Simulation summary

Compound & Symmetry & System & Method & Remark & Result \\
\hline
Co$_2$CrGe Heusler alloy & - & (110) facet & DFT (r2SCAN) & on (110), next to Co and Cr & energy of NH3's fragments side by side in r2SCAN -1.54 eV \\
GaAlS$_3$ & Cc & (10$\bar{1}$) facet & r2SCAN+rVV10 & - & surface energy 0.70 J/m2 \\
K$_2$Pt$_3$S$_4$ & Fmmm & substitutional P impurity at the S site (PS) & the study of a defect (r2SCAN, along one configuration coordinate) & - & room-temperature width of the acceptor's emission band 0.34 eV; defect's Huang-Rhys factor 26.6 \\
Y$_3$Co$_8$Ge & P6$_3$/mmc & (10$\bar{1}$0) facet & DFT (r2SCAN) & - & work function 3.15 eV \\
CsLa(CO3)2 & C2/c & - & hybrid DFT (HSE06) & - & theoretical least direct gap 6.08 eV; theoretical band gap with spin-orbit coupling 6.09 eV \\
Co$_2$NiGe$_3$ & Cmmm & (110) facet & DFT (r2SCAN) & - & surface energy 1.47 J/m2 \\
Pt3Cd & Pm-3m & (110) surface & DFT (r2SCAN) & - & surface energy 1.50 J/m2 \\
Na$_3$Sr$_2$NbO$_6$ & Fddd & - & DFT (r2SCAN) & - & volume 14.1 Å³/atom \\
γ-zinc chloride & - & - & a hybrid's calculation of manganese's light (HSE06 ΔSCF on r2SCAN+U's structure, scaled to measurement) & - & energy of Mn²⁺'s emission 2.32 eV \\
cubic CsSrBr3 & Pm-3m & - & r2SCAN+rVV10 & - & magnetic moment 0.00 μB/atom \\
Y$_2$Si$_3$O$_9$ & P6$_3$/mcm & - & DFT (r2SCAN) & - & shear modulus 42 GPa; Young's modulus 114 GPa \\
Ba$_2$Ta$_7$O$_8$NS & P4/nmm & - & DFT (r2SCAN) & - & shear modulus 97 GPa; Young's modulus 242 GPa \\